Simulation summary

crystal & symmetry & system & theory & bulk modulus K [GPa] & observed \\
\hline
alpha′-CoFe & - & - & PBE & 191 & bulk modulus = 188 GPa (300 K) \\
potassium arsenite (KAsO$_{2}$) & R$\bar{3}$m, rhombohedral & - & PBEsol & 96 & - \\
LuScSi2O7 & C2 & - & PBEsol & 157 & - \\
InAl$_{5}$N$_{5}$Sb & P3m1, trigonal & - & MACE-MPA-0 (machine-learned potential) & 107 & - \\
W3Ta3PtAg & Pmmm & - & r2SCAN & 251 & - \\
Heusler Co$_{2}$MnSi & - & - & r2SCAN & 237 & - \\
WTaAl10 & P312 & - & EAM (force field) & 70 & - \\
Ga6P3As2Sb & P1 & - & MACE-MPA-0+D3(BJ) (machine-learned potential) & 76 & - \\
Hf$_{3}$Ge & Pm$\bar{3}$n, cubic & using the Nb$_{3}$Ge cell parameters & PBE & 204 & - \\
TiNbAl$_{6}$ & Cmmm, orthorhombic & - & PET-MAD-S 1.6 (machine-learned potential) & 110 & - \\
TaNb$_{4}$P$_{5}$ & P$\bar{6}$m2, hexagonal & - & PET-OMAD-S (machine-learned potential) & 179 & - \\
Ge$_{3}$Si & P$\bar{4}$m2, tetragonal & - & PBEsol & 75 & - \\
W$_{3}$Ni & Pm$\bar{3}$m, cubic & - & MACE-MPA-0 (machine-learned potential) & 286 & - \\
niobium (Nb) & - & - & rSCAN & 177 & bulk modulus = 170.3 GPa (bcc, polycrystal, 298 K) \\
LiAg$_{2}$Ge & Fm$\bar{3}$m, cubic & - & PBEsol & 81 & - \\
MgCd2ZnTe4 & I-4 & - & PBE & 37 & - \\